DFT results

| Compound | Symmetry | Case | Theory | Result | measured |
|---|---|---|---|---|---|
| PdAuH | P4/mmm | - | r2SCAN | volumetric mass density 14.42 g/cm³; energy relative to competing phases 85 meV per atom; atomization energy per atom 3.29 eV atom⁻¹; N(E_F) 0.19 per eV per atom | - |
| Cs4BaP | P4/nmm | - | r2SCAN | formation energy -0.41 eV atom⁻¹ | - |
| Mg2CoH6 | Fm-3m, #225 | - | r2SCAN | optical transmission window width above the lowest-energy plasmon 0.00 eV; spectral bandwidth of optical hyperbolicity 0.00 eV; CIELAB chroma 33; L* 43; red–green coordinate a* 33; b* component in CIE L*a*b* color space -1 | - |
| Sc8O7N(104) surface | Pmmm, #47 | - | r2SCAN | workfunction 2.26 eV | - |
| Ti2InC | R-3m, #166 | - | r2SCAN | formation energy -0.77 eV atom⁻¹ | - |
| rhombohedral bismuth(III) iodide | - | - | r2SCAN+D4 | formation energy -0.53 eV atom⁻¹ | formation enthalpy = -150.7 kJ/mol (298 K) |
| HfNb5Mo6 | P4/mmm, #123 | - | r2SCAN | formation energy -0.08 eV atom⁻¹ | - |
| Ba3SrSc2Ta2O12 | Pn-3m | (211) surface | r2SCAN | surface energy γ 1.55 J/m² | - |
| Pt4ZnSi3 | Pm, #6 | - | r2SCAN | B_0 180 GPa | - |
| Zr8S13Cl | R3, #146 | - | r2SCAN | root mean square Fermi velocity 2.57 10⁵ m/s; ħω_p,a 1.59 eV; ω_p,b 1.59 eV; ω_p,c 1.91 eV | - |
| InWN2 | P-6m2, #187 | - | PBEsol | cell volume per atom 12.9 Å^3/atom | - |
| TaMnCo4 | P3m1 | - | r2SCAN | formation energy -0.10 eV atom⁻¹ | - |
| Fe3Ge2O8 | P21/c | - | r2SCAN+U | cell volume per atom 11.2 Å^3/atom | volume = 11.06 Å³/atom (diffraction) |
| Pd3Se4 | C2/m | (101) surface | LDA | surface energy γ 0.46 J/m² | - |
| Ni3Be2Si4 | Imm2, #44 | - | PBEsol | logarithmic average phonon frequency ω_log 21.4 meV; defect-free London length λ_L 37 nm; intrinsic coherence length ξ_0 165 nm; superconducting gap anisotropy on the Fermi surface 34 %; electron–phonon coupling constant times mean square phonon energy 577 meV² | - |
| cesium orthotitanate | P-1, #2 | - | r2SCAN | formation energy -2.21 eV atom⁻¹ | - |